PET-OMat-S (machine-learned potential) run on δ-WN (P-6m2), +0.5% uniaxial strain along [1-100] finished: volume = 10.4 Å³ per atom; vs experiment: unstrained WN (P-6m2): volume = 10.23 Å³/atom (diffraction)
PBEsol run on HfZrSe₄ (P2₁/m) finished: volume = 22.4 Å³ per atom
SevenNet-0 (machine-learned potential) run on Th₂SbPTe₂ (P-4m2) finished: volume = 28.0 Å³ per atom
PBE+D3(BJ) run on GeSSe (P-3m1) finished: lowest optical phonon at the zone centre (negative if imaginary) = 28.74 cm⁻¹
MS2 run on Ta₂WCo₉ (R3m) finished: calculated band gap = 0.00 eV
PBE run on Cd₂SeTe (R3m), biaxially strained by +2% in the (0001) plane finished: lattice constant a = 4.624 Å, lattice constant c = 21.86 Å, density = 5.311 g/cm³, mean distance to the nearest neighbour = 2.747 Å, shortest distance from Te to its first shell of neighbours = 2.848 Å, longest distance from Te to its first shell of neighbours = 2.864 Å
PBEsol run on Sc₂S₂Se (P-3m1) finished: calculated band gap = 1.07 eV
r2SCAN run on Ti₃Hf₃C₄Si₂ (P3m1) (remark: doubtful: it includes the strain energy of another functional's geometry) finished: formation energy = -0.94 eV per atom
PBE run on HfZr₃O₈ (P-4m2), under biaxial strain of +1.5% in the (001) plane, other dimensions fixed finished: electron effective mass = 0.87 electron masses
LDA run on BiSbI₆, free-standing 2D crystal finished: electron affinity = 4.08 eV
PBE run on Mg₃Ga₂N₄ (C2/c) finished: electron effective mass = 0.17 electron masses
PBE run on WC (P6₃/mmc) finished: volume = 10.6 Å³ per atom; vs experiment: WC (P-6m2): volume = 10.38 Å³/atom (300 K, diffraction)
r2SCAN+D3(BJ) run on β-InI₃, biaxially strained by -3% in the (001) plane finished: volume = 42.7 Å³ per atom
GFN1-xTB (tight binding) run on Ge₂Si₅C₅ (P3m1) (remark: doubtful: it relaxed to a cell whose proportions differ from the given one's by over 8%) finished: lowest optical phonon at the zone centre (negative if imaginary) = -42.79 cm⁻¹
MACE-MPA-0 (machine-learned potential) run on Re₃Fe₃Ni₂ (Amm2) finished: bulk modulus = 225 GPa
revPBE run on AgNiPdSn (P3m1) finished: mean Fermi velocity = 3.482 10⁵ m/s